Computed values

We ran PET-OMAD-S (machine-learned potential) on AgAuHgSiSeTe3 in P1 (remark: without LO-TO splitting) and found that its highest phonon wavenumber at q = 0 (without LO–TO splitting) is 401 cm⁻¹. We ran MACE-MPA-0 (machine-learned potential) on D019 Ti₃Ga (remark: without LO-TO splitting) and found that its highest phonon wavenumber at q = 0 (without LO–TO splitting) is 223 cm⁻¹. When Tl4IrO4 in C2/m is calculated with DFT-PBEsol (remark: without LO-TO splitting), the highest phonon wavenumber at q = 0 (without LO–TO splitting) is 651 cm⁻¹. When MgCuAl intermetallic in Imma (at 5 GPa) is calculated with PET-OMAD-S (machine-learned potential) (remark: without LO-TO splitting), the highest phonon wavenumber at q = 0 (without LO–TO splitting) is 469 cm⁻¹. When magnesium zinc oxide (Mg₄Zn₃O₇) in I4/mmm (-3% biaxial strain in the (001) plane) is calculated with DFT-PBEsol (remark: without LO-TO splitting), the highest phonon wavenumber at q = 0 (without LO–TO splitting) is 611 cm⁻¹. When lanthanum gold telluride (LaAuTe₂) in C2/m is calculated with DFT-r2SCAN (remark: without LO-TO splitting), the highest phonon wavenumber at q = 0 (without LO–TO splitting) is 183 cm⁻¹. We ran DFT-r2SCAN on PtAuBi₃ intermetallic in P2₁/m (remark: without LO-TO splitting) and found that its highest phonon wavenumber at q = 0 (without LO–TO splitting) is 136 cm⁻¹. When NiRhF6 in R-3 is calculated with CHGNet 0.3.0 (machine-learned potential) (remark: without LO-TO splitting), the highest phonon wavenumber at q = 0 (without LO–TO splitting) is 510 cm⁻¹. When AgCuS in P63/mmc is calculated with vdW-DF2 (remark: without LO-TO splitting), the highest phonon wavenumber at q = 0 (without LO–TO splitting) is 150 cm⁻¹. We ran rVV10 on PtClBr₃ in Cc (remark: without LO-TO splitting) and found that its highest phonon wavenumber at q = 0 (without LO–TO splitting) is 310 cm⁻¹. We ran HSEsol on Mg₃Y intermetallic in Pm3̄m (remark: without LO-TO splitting) and found that its highest phonon wavenumber at q = 0 (without LO–TO splitting) is 230 cm⁻¹. We ran HSE06+D3 on C₃IN in P2₁/m (remark: without LO-TO splitting) and found that its highest phonon wavenumber at q = 0 (without LO–TO splitting) is 2377 cm⁻¹. We ran DFT-r2SCAN on lanthanum indium selenide (LaInSe₂) in Pmn2₁ (remark: without LO-TO splitting) and found that its highest phonon wavenumber at q = 0 (without LO–TO splitting) is 200 cm⁻¹. We ran DFT-r2SCAN on potassium lithium bismuth antimonide (K₂Li₄BiSb) in Pmm2 (-1.5% uniaxial strain along [001]) (remark: without LO-TO splitting) and found that its highest phonon wavenumber at q = 0 (without LO–TO splitting) is 392 cm⁻¹. When lithium copper aluminum selenide (LiCuAl₂Se₄) in I4̄ is calculated with DFT-PBEsol (remark: without LO-TO splitting), the highest phonon wavenumber at q = 0 (without LO–TO splitting) is 380 cm⁻¹. When Rh₃AsP in I2₁2₁2₁ (+2.4% biaxial strain in the (100) plane) is calculated with DFT-HSE06 (remark: without LO-TO splitting), the highest phonon wavenumber at q = 0 (without LO–TO splitting) is 378 cm⁻¹. We ran DFT-r2SCAN on K₂PbSTe in P2₁/m (+3.6% shear strain between [100] and [010]) (remark: without LO-TO splitting) and found that its highest phonon wavenumber at q = 0 (without LO–TO splitting) is 290 cm⁻¹. We ran PET-OMat-S+D3(BJ) (machine-learned potential) on 1T-HfS2 in P-3m1 (remark: without LO-TO splitting) and found that its highest phonon wavenumber at q = 0 (without LO–TO splitting) is 334 cm⁻¹. Experiment gives it a highest zone-centre phonon of 337.4 cm⁻¹ (1T, single crystal, 300 K, Raman scattering). We ran DFT-HSE06 on CaSnSb2O8 in Cmmm (remark: without LO-TO splitting) and found that its highest phonon wavenumber at q = 0 (without LO–TO splitting) is 788 cm⁻¹. When ZrSi2CGe2 in Imm2 (-1.5% biaxial strain in the (100) plane) is calculated with DFT-r2SCAN (remark: without LO-TO splitting), the highest phonon wavenumber at q = 0 (without LO–TO splitting) is 745 cm⁻¹. When WTiAl₁₀ intermetallic in P312 is calculated with DFT-PBEsol (remark: without LO-TO splitting), the highest phonon wavenumber at q = 0 (without LO–TO splitting) is 387 cm⁻¹. When In₅AlAs₃P₃ in P3m1 is calculated with PET-MAD-S 1.6 (machine-learned potential) (remark: without LO-TO splitting), the highest phonon wavenumber at q = 0 (without LO–TO splitting) is 387 cm⁻¹. When hexagonal Fe₃Sn (+1% uniaxial strain along [1-100]) is calculated with DFT-PBEsol (remark: without LO-TO splitting), the highest phonon wavenumber at q = 0 (without LO–TO splitting) is 270 cm⁻¹. We ran rVV10 on PS in C2/c (at 2 GPa) (remark: without LO-TO splitting) and found that its highest phonon wavenumber at q = 0 (without LO–TO splitting) is 441 cm⁻¹. When TiMoCu in P4/nmm is calculated with EAM (force field) (remark: without LO-TO splitting), the highest phonon wavenumber at q = 0 (without LO–TO splitting) is 260 cm⁻¹. When SrCa₂Ga₄ intermetallic in Immm is calculated with DFT-HSE06 (remark: doubtful: differences from other cells or methods may come from unequal k-meshes, smearings or other settings; without LO-TO splitting), the highest phonon wavenumber at q = 0 (without LO–TO splitting) is 214 cm⁻¹. We ran SevenNet-l3i5 (machine-learned potential) on Pb₂GeSSe₂ in Imm2 (on the lattice of Pb2SnSSe2) (remark: without LO-TO splitting) and found that its highest phonon wavenumber at q = 0 (without LO–TO splitting) is 179 cm⁻¹. We ran WC on copper hafnium arsenide (Cu₂HfAs₂) in P3̄m1 (remark: without LO-TO splitting) and found that its highest phonon wavenumber at q = 0 (without LO–TO splitting) is 230 cm⁻¹. When Hf₂SnS₂Se₄ in P3m1 is calculated with rVV10 (remark: without LO-TO splitting), the highest phonon wavenumber at q = 0 (without LO–TO splitting) is 307 cm⁻¹. When MgAg₂SbS₄ in I4̄2m is calculated with PET-OMat-S (machine-learned potential) (remark: without LO-TO splitting), the highest phonon wavenumber at q = 0 (without LO–TO splitting) is 306 cm⁻¹. When Tl2BiOF5 in I4mm is calculated with DFT-PBEsol (remark: without LO-TO splitting), the highest phonon wavenumber at q = 0 (without LO–TO splitting) is 652 cm⁻¹. We ran DFT-r2SCAN on Zr₈MgAl intermetallic in P4/m (remark: without LO-TO splitting) and found that its highest phonon wavenumber at q = 0 (without LO–TO splitting) is 273 cm⁻¹.